## sodium silver selenide (NaAgSe) (P4/nmm, #129)
r2SCAN results
enthalpy of formation: -0.7 eV atom⁻¹

## Si2B2O7 (P-31m)
r2SCAN results
atomic volume: 9 Å³ per atom

## vacancy-ordered double perovskite Rb$_{2}$PtBr$_{6}$
PBE results
theoretical minimum vertical gap between the valence and conduction bands: 1.29 eV

## samarium palladium arsenide (SmPdAs) (P$\bar{6}$2m, #189)
PBE results
enthalpy of formation: -1.2 eV atom⁻¹

## V-Fe-Ni compound VFeNi$_{2}$ (P4/mmm, #123)
r2SCAN results
crystal density: 8.20 g/cm3
decomposition energy ΔE$_{d}$ (compound minus competing phases): 35 meV per atom
cohesive energy (E$_{coh}$): 4.81 eV atom⁻¹
total DOS at the Fermi energy: 0.73 per eV per atom

## magnesium molybdenum oxide (MgMo$_{2}$O$_{7}$) (R$\bar{3}$, #148)
r2SCAN+U results
magnetization M: 0.0 μB/atom

## PdI2Br (Fddd)
HSE06 results
theoretical minimum vertical gap between the valence and conduction bands: 0.55 eV

## Mg3WN4 (Pmn21)
PBEsol results
atomic volume: 13 Å³ per atom

## uranium aluminum carbide (U$_{2}$Al$_{3}$C$_{4}$) (P6$_{3}$/mmc, #194)
r2SCAN results
magnetization M: 0.0 μB/atom

## radium gold hydride (RaAuH$_{3}$) (P4/mbm, #127)
r2SCAN results
enthalpy of formation: -0.3 eV atom⁻¹

## FePO$_{4}$-II
r2SCAN results
atomic volume: 11 Å³ per atom
measured: FePO4 (P3121): volume 13.73 Å³/atom (diffraction)

## calcium europium sulfide (CaEuS$_{2}$) (P4/mmm, #123)
r2SCAN results
bulk elastic modulus: 57 GPa

## Cs3IO2(IO3)2 (Cm)
r2SCAN+rVV10 results
enthalpy of formation: -1.1 eV atom⁻¹

## sodium lead telluride (Na$_{2}$Pb$_{6}$Te$_{7}$) (Fm$\bar{3}$m, #225)
r2SCAN+rVV10 results
enthalpy of formation: -0.5 eV atom⁻¹

## BaFe$_{2}$OS$_{2}$ (Pmmn, #59)
r2SCAN results
crystal density: 4.43 g/cm3
decomposition energy ΔE$_{d}$ (compound minus competing phases): 6 meV per atom
cohesive energy (E$_{coh}$): 4.85 eV atom⁻¹

## fluorite-type GdH$_{2}$
PBE results
crystal density: 7.11 g/cm3
decomposition energy ΔE$_{d}$ (compound minus competing phases): -20 meV per atom
cohesive energy (E$_{coh}$): 3.41 eV atom⁻¹
total DOS at the Fermi energy: 0.32 per eV per atom
measured: density 7.08 g/cm³